First-principles data

According to r2SCAN, orthorhombic Ba₂NiAlN₃ (Cmcm) has a maximum on-site magnetic moment of 1.03 μB, a μ_0M_s of 0.00 T and a lowest energy among non-FM spin configurations, referenced to FM of -19 meV per magnetic atom.
According to r2SCAN, Y2W2Fe3Co12 (R-3m) has a maximum on-site magnetic moment of 2.53 μB, a μ_0M_s of 1.18 T, a Fermi-level spin polarization magnitude of 39 % and a lowest energy among non-FM spin configurations, referenced to FM of 63 meV per magnetic atom.
According to r2SCAN+rVV10, triclinic MnTaNb₂S₆ (P1) has a maximum on-site magnetic moment of 4.06 μB, a μ_0M_s of 0.00 T, a Fermi-level spin polarization magnitude of 0.00 % and a lowest energy among non-FM spin configurations, referenced to FM of -5 meV per magnetic atom.
According to r2SCAN+U+rVV10, triclinic MoSeF₇ (P1) has a maximum on-site magnetic moment of 1.74 μB, a μ_0M_s of 0.00 T and a lowest energy among non-FM spin configurations, referenced to FM of -6 meV per magnetic atom.
At the r2SCAN level, trigonal Co₃WN₅ (P31m) shows a maximum on-site magnetic moment of 1.07 μB, a μ_0M_s of 0.00 T, a Fermi-level spin polarization magnitude of 0.00 % and a lowest energy among non-FM spin configurations, referenced to FM of -16 meV per magnetic atom.
According to r2SCAN+U, orthorhombic CuCoScF₇ (C222₁) has a maximum on-site magnetic moment of 2.64 μB, a μ_0M_s of 0.00 T and a lowest energy among non-FM spin configurations, referenced to FM of -8 meV per magnetic atom.
According to r2SCAN, AlMo3N5 (C2/m) has a maximum on-site magnetic moment of 0.72 μB, a μ_0M_s of 0.00 T, a Fermi-level spin polarization magnitude of 0.00 % and a lowest energy among non-FM spin configurations, referenced to FM of -50.8 meV per magnetic atom.
According to r2SCAN, Li2Fe3N3 (Cm) has a maximum on-site magnetic moment of 3.18 μB, a μ_0M_s of 0.00 T and a Fermi-level spin polarization magnitude of 0.00 %.
According to r2SCAN, tetragonal BaSm₂CuO₅ (P4/mbm) (remark: 4f moments left out) has a maximum on-site magnetic moment of 0.62 μB, a μ_0M_s of 0.00 T and a lowest energy among non-FM spin configurations, referenced to FM of -1 meV per magnetic atom.
At the r2SCAN level, monoclinic RbNdTa₂O₆ (P2₁/c) (remark: 4f moments left out) shows a maximum on-site magnetic moment of 0.40 μB, a μ_0M_s of 0.00 T, a Fermi-level spin polarization magnitude of 0.00 % and a lowest energy among non-FM spin configurations, referenced to FM of -33 meV per magnetic atom.
According to HSE06, triclinic Ca₄Pd₃RhF₁₆ (P1̄) has a maximum on-site magnetic moment of 0.51 μB, a μ_0M_s of 0.00 T and a lowest energy among non-FM spin configurations, referenced to FM of -109 meV per magnetic atom.
At the r2SCAN+U level, FeIn2Ga2O6N (P63mc) shows a maximum on-site magnetic moment of 3.69 μB, a μ_0M_s of 0.00 T and a lowest energy among non-FM spin configurations, referenced to FM of -354 meV per magnetic atom.
According to r2SCAN, rhombohedral Mn₆Fe (R3̄) has a maximum on-site magnetic moment of 3.59 μB, a μ_0M_s of 0.00 T, a Fermi-level spin polarization magnitude of 0.00 % and a lowest energy among non-FM spin configurations, referenced to FM of -182 meV per magnetic atom.
According to r2SCAN+rVV10, monoclinic CuHg₃AlO₅ (P2₁) has a maximum on-site magnetic moment of 0.60 μB, a μ_0M_s of 0.00 T and a lowest energy among non-FM spin configurations, referenced to FM of -21 meV per magnetic atom.
At the r2SCAN level, rhombohedral Fe₄Ru₃Ga (R3̄m) shows a maximum on-site magnetic moment of 3.02 μB, a μ_0M_s of 1.50 T, a Fermi-level spin polarization magnitude of 0.00 % and a lowest energy among non-FM spin configurations, referenced to FM of 31.2 meV per magnetic atom.
According to r2SCAN, tetragonal DyMnSi (P4/nmm) (remark: 4f moments left out) has a maximum on-site magnetic moment of 3.57 μB, a μ_0M_s of 0.00 T, a Fermi-level spin polarization magnitude of 0.00 % and a lowest energy among non-FM spin configurations, referenced to FM of -169 meV per magnetic atom. Measurements on DyMnSi (Pnma) find an ordered moment of 9.1 μB (for Dy, give or take 0.2, at 2 K, by neutron diffraction, on a powder).
According to r2SCAN, orthorhombic ZnRh₂O₅ (Pmn2₁) (remark: the magnetic order is undecided) has a maximum on-site magnetic moment of 0.43 μB, a μ_0M_s of 0.05 T, a Fermi-level spin polarization magnitude of 4 % and a lowest energy among non-FM spin configurations, referenced to FM of -1 meV per magnetic atom.
At the r2SCAN level, hexagonal Ba₃TiN₃ (P6₃/m) (remark: the magnetic order is undecided) shows a maximum on-site magnetic moment of 0.14 μB, a μ_0M_s of 0.03 T and a Fermi-level spin polarization magnitude of 31 %.
According to r2SCAN, CuZrO3 (Pc) has a maximum on-site magnetic moment of 0.60 μB, a μ_0M_s of 0.00 T and a lowest energy among non-FM spin configurations, referenced to FM of -52.5 meV per magnetic atom.
At the r2SCAN+rVV10 level, tetragonal Fe₂Au₅As₃ (I4/mmm) shows a maximum on-site magnetic moment of 2.71 μB, a μ_0M_s of 0.00 T, a Fermi-level spin polarization magnitude of 0.00 % and a lowest energy among non-FM spin configurations, referenced to FM of -174 meV per magnetic atom.
According to r2SCAN, CoSn4 (Ccce) (remark: the magnetic order is undecided) has a maximum on-site magnetic moment of 0.50 μB, a μ_0M_s of 0.00 T, a Fermi-level spin polarization magnitude of 0.00 % and a lowest energy among non-FM spin configurations, referenced to FM of -2 meV per magnetic atom.
According to r2SCAN+rVV10, trigonal Co₂Te₃ (P3̄1c) has a maximum on-site magnetic moment of 1.83 μB, a μ_0M_s of 0.00 T, a Fermi-level spin polarization magnitude of 0.00 % and a lowest energy among non-FM spin configurations, referenced to FM of -25 meV per magnetic atom.
At the r2SCAN level, orthorhombic VCoAs (Pnma) shows a maximum on-site magnetic moment of 1.70 μB and a μ_0M_s of 0.00 T.
At the r2SCAN level, orthorhombic FePdPt (Cmmm) shows a maximum on-site magnetic moment of 3.40 μB, a μ_0M_s of 1.10 T, a Fermi-level spin polarization magnitude of 49 % and a lowest energy among non-FM spin configurations, referenced to FM of 23 meV per magnetic atom.
At the r2SCAN level, tetragonal AmCo₂ (I4₁/amd) (remark: the magnetic order is undecided) shows a maximum on-site magnetic moment of 6.33 μB, a μ_0M_s of 0.89 T and a Fermi-level spin polarization magnitude of 65 %.
At the r2SCAN level, ZrMo2O5 (P-1) shows a maximum on-site magnetic moment of 0.26 μB, a μ_0M_s of 0.00 T and a Fermi-level spin polarization magnitude of 1 %.
According to r2SCAN, orthorhombic Sr₃V₂MoGe₃ (Pmmn) has a maximum on-site magnetic moment of 1.50 μB, a μ_0M_s of 0.00 T and a lowest energy among non-FM spin configurations, referenced to FM of -88 meV per magnetic atom.
At the r2SCAN+U level, SrFe2SiO5 (P212121) shows a maximum on-site magnetic moment of 3.31 μB, a μ_0M_s of 0.00 T and a lowest energy among non-FM spin configurations, referenced to FM of -34 meV per magnetic atom.
According to r2SCAN+rVV10, monoclinic Cu₂VS₂ (C2/m) has a maximum on-site magnetic moment of 1.65 μB, a μ_0M_s of 0.00 T, a Fermi-level spin polarization magnitude of 0.00 % and a lowest energy among non-FM spin configurations, referenced to FM of -114 meV per magnetic atom.
At the r2SCAN level, monoclinic Ba₂La₂NiAs₄ (P2₁/c) (remark: the magnetic order is undecided) shows a maximum on-site magnetic moment of 0.18 μB, a μ_0M_s of 0.01 T, a Fermi-level spin polarization magnitude of 36 % and a lowest energy among non-FM spin configurations, referenced to FM of 0.0 meV per magnetic atom.
At the HSE06 level, monoclinic CaCuCoF₇ (C2/c) shows a maximum on-site magnetic moment of 3.12 μB, a μ_0M_s of 0.00 T and a lowest energy among non-FM spin configurations, referenced to FM of -19 meV per magnetic atom.
At the r2SCAN level, SrNiC (C2/m) (remark: the magnetic order is undecided) shows a maximum on-site magnetic moment of 0.45 μB, a μ_0M_s of 0.02 T, a Fermi-level spin polarization magnitude of 17 % and a lowest energy among non-FM spin configurations, referenced to FM of 0.0 meV per magnetic atom.